Computed values

Crystal; Symmetry; Method; Remark; Result; observed
C6H8O4; #2; r2SCAN+rVV10; -; "elastic constant C24 9.1 GPa; elastic constant C25 -2.2 GPa; elastic constant C26 6.3 GPa; elastic constant C34 8.2 GPa; elastic constant C35 -2.3 GPa; elastic constant C36 0.1 GPa"; -
Ca3NiCu3; C2/m; r2SCAN; -; "Bader partial charge averaged over Ca sites 1.31 e; Bader partial charge averaged over Ni sites -0.88 e; Bader partial charge averaged over Cu sites -1.02 e"; -
YPd6Zn6; Immm; r2SCAN; -; "ε_1 at 633 nm -8.7; imaginary relative permittivity (2nk) at 633 nm 14"; -
YIr2Al5; #71; r2SCAN; -; "average QTAIM atomic volume of Y 16.5 Å3; average QTAIM atomic volume of Ir 38.6 Å3; average QTAIM atomic volume of Al 9.5 Å3"; -
CaCrO4·H2O; #61; r2SCAN; -; V/N 11.3 Å³/atom; volume = 11.57 Å³/atom (diffraction)
Hf6Ru7Ga16; #225; r2SCAN; -; "hafnium electric field gradient (V_zz) 21.1 ×10²¹ V/m²; Hf-site field-gradient asymmetry parameter 0.00; magnitude of the Hf quadrupole coupling constant 1721 MHz; maximum hafnium nuclear quadrupole resonance (NQR) frequency 369 MHz"; -
Ag5CuF6; #2; HSE06; -; magnitude of the largest Cu magnetic moment within atomic spheres 0.82 μ_B; -
Ca4PdIn; #15; r2SCAN; elastically unstable; elastic constant C46 5.2 GPa; -